V3Mo2Ru (P4/mmm)
functional: r2SCAN
room-temperature resistivity: 10.6 micro-ohm cm

CaYZn2 (Fm-3m)
functional: PBEsol
room-temperature resistivity: 26.5 micro-ohm cm

YPdAg4 (F-43m)
functional: PBEsol
room-temperature resistivity: 24.9 micro-ohm cm

Mg3Pd2CuGa3 (P-62m)
functional: r2SCAN
room-temperature resistivity: 16.4 micro-ohm cm

Ti2Ni (I4/mmm)
functional: r2SCAN
room-temperature resistivity: 19.6 micro-ohm cm

Rh2NiAl3 (P4/mmm)
functional: r2SCAN
room-temperature resistivity: 9.9 micro-ohm cm

Mo2Si2C (P63/mmc)
functional: PBEsol
room-temperature resistivity: 32.3 micro-ohm cm

Ca2AgAu (Amm2)
functional: PBEsol
room-temperature resistivity: 13.4 micro-ohm cm

Mg2Cd (C2/c)
functional: r2SCAN
room-temperature resistivity: 7.1 micro-ohm cm

tetragonal Pt2Si, ε = +2% along [001], all other strain components zero
functional: r2SCAN
room-temperature resistivity: 4.4 micro-ohm cm
observed: Pt2Si (I4/mmm): resistivity = 35.2 μΩ cm (film, 295 K, four-point probe)

HfTaCd (P4/nmm)
functional: PBEsol
room-temperature resistivity: 36.6 micro-ohm cm

La2Pd2Si (Immm)
functional: PBEsol
room-temperature resistivity: 46.3 micro-ohm cm

Sc3HfSn2C2 (P3m1)
functional: r2SCAN
room-temperature resistivity: 24.1 micro-ohm cm

PdNiSi (P4/nmm), fixed PdNiGe cell
functional: PBEsol
room-temperature resistivity: 12.8 micro-ohm cm

infinite-layer CaCuO2, -0.8% (110) biaxial strain
functional: PBEsol
room-temperature resistivity: 6.1 micro-ohm cm

LaCuPdIn (R3m), on the lattice of LaPtPdIn
functional: r2SCAN
room-temperature resistivity: 45.9 micro-ohm cm